Calculated properties

With MS-B86bl, we obtain for the point defect Zn(Ge)[0] in Cu9Zn2Ge (P4/mmm) (48 atoms per supercell) a DOS near EF (about ±0.4 eV) of 0.301 states/eV per atom. Calculations on Zr6SiSb2 (P-62m) with r2SCAN yield a unit cell dimension a of 7.562 Å, a c-axis length of 3.950 Å, a mass density of 6.951 g cm⁻³, an average distance from each atom to its closest neighbor of 2.844 Å and a smallest interatomic separation of 2.689 Å. With PBEsol, we obtain for a (0001) slab of ZrCu3 (P63/mmc) (thickness t = 4.2 Å) (remark: doubtful) a DOS near EF (about ±0.2 eV) of 0.974 states/eV per atom. Calculations on a (010) slab of TiIr (film thickness ca. 8 Å, Miller indices {110} referred to the underlying tetragonal lattice) with HSE06 yield a DOS near EF (about ±0.2 eV) of 0.556 states/eV per atom. With r2SCAN, we obtain for O substituting for S (site 1 of 3) in Ba2HgS3 (Pnma) (1 in 24) a computed max. energy gap near EF of 1.553 eV and a computed ε(lowest unoccupied) − ε(highest occupied) of 1.553 eV. Calculations on MgZr3Co2 (P4/mmm) with EAM (force field) (remark: without LO-TO splitting) yield a top zone-centre optical mode of 291 cm⁻¹. Calculations on ytterbium oxide bromide (YbOBr) (P4/nmm) with SevenNet-l3i5+D3(BJ) (machine-learned potential) yield a cell volume per atom of 19.1 A^3/atom. Experiment gives it a volume of 19.84 Å³/atom (diffraction). Calculations on the point defect Cd(Au) in TiAu4Zn3 (P4/mmm) (on 1 of 16 sublattice sites) with HISS (remark: doubtful: it relaxed to a cell whose proportions differ from the given one's by over 8%) yield a DOS near EF (about ±0.4 eV) of 0.341 states/eV per atom. With r2SCAN, we obtain for the point defect Co(Si) (site 3 of 4) in ordered Si0.5Ge0.5 (R3) (on 1 of 24 sublattice sites) a unit cell dimension a of 6.737 Å, a c-axis length of 19.43 Å, a mean dopant–neighbour distance over the 4 closest atoms of 2.301 Å and an atomic volume change ΔΩ/Ω0 of -0.494 %. With r2SCAN, we obtain for the point defect Cd(Al) in CuAlSTe (I212121) (on 1 of 8 sublattice sites) a unit cell dimension a of 5.665 Å, a length of lattice vector b of 5.672 Å, a c-axis length of 11.41 Å, a mean dopant–neighbour distance over the 4 closest atoms of 2.650 Å and an atomic volume change ΔΩ/Ω0 of 1.301 %. With PBEsol, we obtain for MnCoFe4Pt2Pd2Ni2 (Pm) a mass density of 11.65 g cm⁻³, an average distance from each atom to its closest neighbor of 2.536 Å, a unit cell dimension a of 4.466 Å, a length of lattice vector b of 2.642 Å, a c-axis length of 12.78 Å and a cell angle beta (conventional cell) of 90.55 deg. Calculations on the point defect Al(Ga) (site 1 of 2) in ordered In0.75Ga0.25As (Cm) (on 1 of 6 sublattice sites) with LDA (remark: doubtful: it includes the strain energy of another functional's geometry) yield a substitution energy E_sub of -0.35 eV. Calculations on a (110) film of Ir2CoZn (about 8 Å thick, with Ni for the outermost Co) with r2SCAN (remark: doubtful) yield a workfunction of 5.07 eV. With r2SCAN, we obtain for the point defect Mn(Pd) (10-fold site) in Pd5S2 (P-1) (on 1 of 20 sublattice sites) a unit cell dimension a of 5.500 Å, a length of lattice vector b of 5.839 Å, a c-axis length of 7.346 Å, a mean dopant–neighbour distance over the 2 closest atoms of 2.432 Å and an atomic volume change ΔΩ/Ω0 of 0.119 %. Calculations on the point defect Te(Se) in Zr3S5Se (P1) (on 1 of 4 sublattice sites) with r2SCAN+rVV10 yield a substitution energy E_sub of 0.90 eV. With HSE06, we obtain for Ti4BN2 (Cmcm) a DOS near EF (about ±0.4 eV) of 0.296 states/eV per atom. With HSE06, we obtain for delta-strontium metasilicate a computed max. energy gap near EF of 6.191 eV and a computed ε(lowest unoccupied) − ε(highest occupied) of 6.191 eV. Calculations on the point defect Mo(W)[0] (next to 4 Mo and 4 W) in TaW2Mo (F-43m) (32 atoms per supercell) with TM yield a DOS near EF (about ±0.4 eV) of 0.456 states/eV per atom. With HSE06, we obtain for the point defect Ge(Zn)[0] (4-fold site) in Zn4SnGeO8 (C2/m) (28-atom host supercell, chemical potentials taken from the elemental phases) a formation energy of 2.75 eV. With r2SCAN, we obtain for the point defect Cd(Cu) in LaCu2Sb2Se2O4 (Fmmm) (on 1 of 6 sublattice sites) (remark: doubtful: it includes the strain energy of another functional's geometry) a substitution energy E_sub of -0.35 eV. Calculations on a (110) slab of Au5Cu3 (P4/mmm) (thickness t = 10.0 Å) with AM05 yield a workfunction of 4.81 eV. With PBEsol, we obtain for a neutral Ni-on-Co antisite in Fe5Co4Ni (P4/m) (30-atom cell, from the pure elements) a formation energy of 0.28 eV. With r2SCAN, we obtain for Cu substituting for Zn (site 2 of 2) in Zn2SnGeP4 (I-4) (25% Cu) a unit cell dimension a of 5.511 Å, a c-axis length of 10.98 Å, a mean dopant–neighbour distance over the 4 closest atoms of 2.288 Å and an atomic volume change ΔΩ/Ω0 of -1.831 %. With r2SCAN, we obtain for the point defect Ga(V) (site 4 of 4) in vanadium(IV) oxyfluoride (VOF2) (P1) (on 1 of 12 sublattice sites) a total magnetic moment per cell of 10 μ_B and a maximum atom-resolved spin moment of 1.379 μ_B. With HSE06, we obtain for a (11-20) slab of Ba2Au3 (R-3m) (thickness t = 11.9 Å) (remark: doubtful: it includes the strain energy of another functional's geometry) an E_surf of 0.53 J/m². Calculations on the point defect Ne(i)[0] in ZrWO4 (I41/amd) (24-atom host supercell, chemical potentials taken from the elemental phases) with PET-OMAD-S (machine-learned potential) yield a formation energy of 4.06 eV. Calculations on Li substituting for Hg in Cd2HgSe3 (Imm2) (1 in 5) with PBEsol (remark: doubtful: it relaxed to a cell whose proportions differ from the given one's by over 8%) yield a substitution energy E_sub of -0.91 eV. Calculations on the point defect V(Cu)[0] in IrRhCuSi (F-43m) (32 atoms per supercell) with r2SCAN yield a mean radial displacement of the defect's first coordination shell (positive outward) of -0.038 Å and a largest displacement of a host atom of 0.060 Å. Calculations on the point defect V(Zn)[0] in Zr2MnZn (P4/mmm) (32 atoms per supercell) with HSE06 yield a DOS near EF (about ±0.4 eV) of 0.593 states/eV per atom. Calculations on a neutral Ca vacancy in Ca2Ga7Ge (P-4m2) (30-atom cell) with PBEsol yield a DOS near EF (about ±0.4 eV) of 0.271 states/eV per atom. Calculations on Pt substituting for In in rock-salt InAs (Fm-3m) (1 in 16) with r2SCAN (remark: doubtful) yield a substitution energy E_sub of -0.54 eV. Calculations on HfZrZn4 (F-43m) with LDA yield a DOS near EF (about ±0.4 eV) of 0.922 states/eV per atom.